Computed values

MgSn4Se5 (I4/m)
functional: MACE-MPA-0 (machine-learned potential)
compression modulus: 40 GPa

Co2Fe6NiPt (P4mm, No. 99)
functional: EAM (force field)
remark: doubtful: it relaxed to a cell whose proportions differ from the given one's by over 8%
compression modulus: 186 GPa

AlCo2Cu (P4/mmm, No. 123)
functional: PET-OMat-S (machine-learned potential)
compression modulus: 159 GPa

ordered Ba0.25Ca0.75O (Pm-3m, No. 221)
functional: rigid-ion Morse (force field)
compression modulus: 88 GPa

BaNiPb2 (Cmcm)
functional: HSE06
compression modulus: 49 GPa

Ge2Ir (Fm-3m, No. 225)
functional: MACE-MPA-0 (machine-learned potential)
compression modulus: 150 GPa

CaLaPt2Si4 (Amm2), on the lattice of CaLaNi2Si4
functional: r2SCAN
compression modulus: 176 GPa

Sb2U (P4/nmm, No. 129)
functional: PBEsol
remark: not the ground state
compression modulus: 84 GPa
experiment: bulk modulus = 68.7 GPa (tetragonal anti-Cu2Sb type, 300 K, powder X-ray diffraction in diamond anvil cell)

InAlS2 (R-3m)
functional: r2SCAN
compression modulus: 63 GPa

YCrRh6 (P4/mmm)
functional: PBEsol
compression modulus: 223 GPa

MoPt5 (P4/mmm, No. 123)
functional: PET-OMat-S (machine-learned potential)
compression modulus: 242 GPa

Al4As6BIn (P3m1, No. 156)
functional: r2SCAN
compression modulus: 76 GPa

AlB4Cr2V (Pmmm, No. 47)
functional: r2SCAN
compression modulus: 261 GPa

MnCo2PdNi4 (Pmmm)
functional: MACE-MPA-0 (machine-learned potential)
compression modulus: 176 GPa

ZrCdMg2 (P4/mmm)
functional: r2SCAN
remark: doubtful: differences from other cells or methods may come from unequal k-meshes, smearings or other settings
compression modulus: 67 GPa

Ir7Ni2 (P-31m), on the lattice of Co7Ni2
functional: PBEsol
compression modulus: 1040 GPa

Co2Pt6Ni (Fmmm)
functional: EAM (force field)
compression modulus: 249 GPa

Ni2Ir4GaAl (P4/mmm)
functional: LDA
remark: doubtful
compression modulus: 288 GPa

ordered SrZnGe0.5Sn0.5 (P-6m2, No. 187)
functional: HSE06
compression modulus: 44 GPa

AlNiTi6 (Pm-3, No. 200)
functional: r2SCAN
compression modulus: 126 GPa

Cs4Au2SbP (Amm2)
functional: PET-OMat-S (machine-learned potential)
compression modulus: 13 GPa

Fe2MnSi (Fm-3m, No. 225)
functional: PBEsol
compression modulus: 265 GPa

Sc5Sn4 (C2/m, No. 12)
functional: PBEsol
compression modulus: 75 GPa

GaO3Y (P4mm, No. 99)
functional: rev-vdW-DF2
compression modulus: 117 GPa